Computed values

G0W0 and the Bethe-Salpeter equation, for the lowest exciton, which may be dark or indirect run on Ca5(BO3)3F (space group Cm), with r2SCAN cell and atomic positions finished: computed optical gap = 6.48 eV
G0W0 and the Wannier-Mott model, for the lowest exciton, which may be dark or indirect run on Cs2Cd3Te4 (space group Ibam), geometry: r2SCAN-rVV10 (remark: with the binding by the Wannier–Mott model) finished: computed optical gap = 2.92 eV [experimental value: band gap 2.45 eV (direct)]
r2SCAN+rVV10 with independent particles and HSE06's gap, where absorption reaches 1 per μm run on hexagonal CdSe, geometry: r2SCAN-rVV10 finished: computed optical gap = 1.62 eV [experimental value: band gap 1.75 eV (wurtzite, 298 K)]
r2SCAN+rVV10 with independent particles and HSE06's gap, where absorption reaches 1 per μm run on bismuthinite (Bi2S3), geometry: r2SCAN-rVV10 finished: computed optical gap = 2.17 eV [experimental value: band gap 1.3 eV (direct)]
G0W0 and the Bethe-Salpeter equation, for the lowest exciton, which may be dark or indirect run on rock-salt NaBr, geometry: r2SCAN-rVV10 finished: computed optical gap = 6.65 eV [experimental value: band gap 7.4 eV]
r2SCAN+rVV10 with independent particles and HSE06's gap, where absorption reaches 1 per μm run on Ba2YInSe5 (space group Cmc2_1), geometry: r2SCAN-rVV10 finished: computed optical gap = 2.16 eV [experimental value: band gap 2.31 eV (powder, diffuse reflectance)]
r2SCAN with independent particles and HSE06's gap, where absorption reaches 1 per μm run on olivine-type Tm2ZnS4, with r2SCAN cell and atomic positions (remark: 4f levels left out) finished: computed optical gap = 3.84 eV [experimental value: band gap 3.6 eV (olivine type)]
r2SCAN+rVV10 with independent particles and HSE06's gap, where absorption reaches 1 per μm run on Cs2ZnGe3Se8 (space group P2_12_12_1), geometry: r2SCAN-rVV10 finished: computed optical gap = 2.47 eV [experimental value: band gap 2.31 eV (orthorhombic)]
r2SCAN+rVV10 with independent particles and r2SCAN+rVV10's gap, where absorption reaches 1 per μm run on zinc-blende InP (space group F-43m), on the r2SCAN+rVV10 structure finished: computed optical gap = 1.12 eV [experimental value: band gap 1.35 eV (300 K)]
r2SCAN+rVV10 with independent particles and HSE06's gap, where absorption reaches 1 per μm run on hexagonal LaBr3 (space group P6_3/m), geometry: r2SCAN-rVV10 finished: computed optical gap = 4.73 eV [experimental value: band gap 5.9 eV]
G0W0 and the Wannier-Mott model, for the lowest exciton, which may be dark or indirect run on BaLa2In2Se7 (space group Pbam), geometry: r2SCAN-rVV10 (remark: with the binding by the Wannier–Mott model) finished: computed optical gap = 1.85 eV
r2SCAN+rVV10 with independent particles and HSE06's gap, where absorption reaches 1 per μm run on Rb3Ta2AsS11 (space group Cc), on the r2SCAN+rVV10 structure (remark: by direct transitions alone, 0.08 eV above the indirect gap) finished: computed optical gap = 2.85 eV [experimental value: optical gap 2.21 eV (powder, electronic absorption spectroscopy)]
G0W0 and the Wannier-Mott model, for the lowest exciton, which may be dark or indirect run on Tl2Te3 (space group Cc), geometry: r2SCAN-rVV10 (remark: estimated for the indirect exciton, with the direct one at 1.11 eV, and with the binding by the Wannier–Mott model) finished: computed optical gap = 0.73 eV [experimental value: Tl2Te3 (C2/c): band gap 0.7 eV]
r2SCAN with independent particles and HSE06's gap, where absorption reaches 1 per μm run on Ag7PbP3S12 (space group P2_1/c), with r2SCAN cell and atomic positions finished: computed optical gap = 2.95 eV [experimental value: Ag7PbP3S12 (monoclinic): band gap 2.09 eV]
G0W0 and the Bethe-Salpeter equation, for the lowest exciton, which may be dark or indirect run on melilite-type Sr2MgSi2O7, with r2SCAN cell and atomic positions (remark: estimated for the indirect exciton, with the direct one at 7.21 eV) finished: computed optical gap = 6.88 eV [experimental value: optical gap 7.0 eV (roughly, between 10 K and room temperature, from the excitation spectra of Eu²⁺)]
r2SCAN+rVV10 with independent particles and HSE06's gap, where absorption reaches 1 per μm run on La3LuSe6 (space group Pnnm), geometry: r2SCAN-rVV10 finished: computed optical gap = 1.73 eV [experimental value: band gap 1.26 eV (powder, diffuse reflectance)]
r2SCAN with independent particles and HSE06's gap, where absorption reaches 1 per μm run on ZB GaAs, with r2SCAN cell and atomic positions finished: computed optical gap = 1.40 eV [experimental value: band gap 1.42 eV (300 K, bulk)]
r2SCAN+rVV10 with independent particles and HSE06's gap, where absorption reaches 1 per μm run on orthorhombic PbCl2, geometry: r2SCAN-rVV10 (remark: by direct transitions alone, 0.16 eV above the indirect gap) finished: computed optical gap = 4.97 eV [experimental value: band gap 4.86 eV (orthorhombic, 5 K, from n=1 and n=2 excitons, assumed hydrogenic, exciton series)]
r2SCAN with independent particles and G0W0's gap, where absorption reaches 1 per μm run on chalcopyrite ZnSiAs2 (space group I-42d), on the r2SCAN structure finished: computed optical gap = 2.31 eV [experimental value: band gap 1.7 eV (chalcopyrite, 298 K)]
G0W0 and the Wannier-Mott model, for the lowest exciton, which may be dark or indirect run on ordered GaSn0.5Ge0.5S3 (space group Fdd2), geometry: r2SCAN-rVV10 (remark: with the binding by the Wannier–Mott model) finished: computed optical gap = 2.42 eV
G0W0 and the Wannier-Mott model, for the lowest exciton, which may be dark or indirect run on BiTeI (space group P3m1), geometry: r2SCAN-rVV10 (remark: with the binding by the Wannier–Mott model) finished: computed optical gap = 1.80 eV [experimental value: band gap 0.36 eV (trigonal polar layered, optical spectroscopy)]
r2SCAN+rVV10 with independent particles and HSE06's gap, where absorption reaches 1 per μm run on Tl2Hg3Te4 (space group C2/c), geometry: r2SCAN-rVV10 finished: computed optical gap = 1.61 eV [experimental value: optical gap 0.9 eV (at an unstated temperature)]
r2SCAN with independent particles and G0W0's gap, where absorption reaches 1 per μm run on tetragonal KN3 (space group I4/mcm), on the r2SCAN structure finished: computed optical gap = 8.17 eV
G0W0 and the Bethe-Salpeter equation, for the lowest exciton, which may be dark or indirect run on Ba6BiB3S12 (space group P2_1/c), geometry: r2SCAN-rVV10 finished: computed optical gap = 3.43 eV
r2SCAN+rVV10 with independent particles and HSE06's gap, where absorption reaches 1 per μm run on Ba2BiInSe5 (space group Cmc2_1), geometry: r2SCAN-rVV10 (remark: by direct transitions alone, 0.43 eV above the indirect gap) finished: computed optical gap = 2.21 eV [experimental value: band gap 1.4 eV]
r2SCAN+rVV10 with independent particles and HSE06's gap, where absorption reaches 1 per μm run on RbPb2Cl5 (space group P21/c), on the r2SCAN+rVV10 structure (remark: by direct transitions alone, 0.21 eV above the indirect gap) finished: computed optical gap = 4.79 eV [experimental value: band gap 4.83 eV (monoclinic)]
G0W0 and the Bethe-Salpeter equation, for the lowest exciton, which may be dark or indirect run on NaBaP3O9 (space group P2_12_12_1), with r2SCAN cell and atomic positions finished: computed optical gap = 8.03 eV
G0W0 and the Wannier-Mott model, for the lowest exciton, which may be dark or indirect run on CdSb-type ZnAs, with r2SCAN cell and atomic positions (remark: estimated for the indirect exciton, with the direct one at 1.32 eV, and with the binding by the Wannier–Mott model) finished: computed optical gap = 0.87 eV [experimental value: band gap 0.9 eV (diffuse reflectance)]
G0W0 and the Bethe-Salpeter equation, for the lowest exciton, which may be dark or indirect run on wulfenite (PbMoO4) (space group I41/a), on the r2SCAN structure (remark: estimated for the indirect exciton, with the direct one at 4.02 eV) finished: computed optical gap = 3.91 eV
G0W0 and the Wannier-Mott model, for the lowest exciton, which may be dark or indirect run on beta-RuP4 (space group P-1), with r2SCAN cell and atomic positions (remark: estimated for the indirect exciton, with the direct one at 1.79 eV, and with the binding by the Wannier–Mott model) finished: computed optical gap = 1.61 eV [experimental value: band gap 0.64 eV (h, triclinic, powder, 400 to 550 K, thermal gap, twice the resistivity activation energy, resistivity vs temperature)]
G0W0 and the Wannier-Mott model, for the lowest exciton, which may be dark or indirect run on carlinite (Tl2S), geometry: r2SCAN-rVV10 (remark: estimated for the indirect exciton, with the direct one at 1.66 eV, and with the binding by the Wannier–Mott model) finished: computed optical gap = 1.54 eV [experimental value: band gap 1.12 eV (anti-CdI2-type superstructure, optical absorption)]
G0W0 and the Bethe-Salpeter equation, for the lowest exciton, which may be dark or indirect run on Cs4Ge(P2Se6)2 (space group Pca21), on the r2SCAN+rVV10 structure finished: computed optical gap = 2.24 eV [experimental value: Cs4Ge(P2Se6)2 (orthorhombic): band gap 2.0 eV]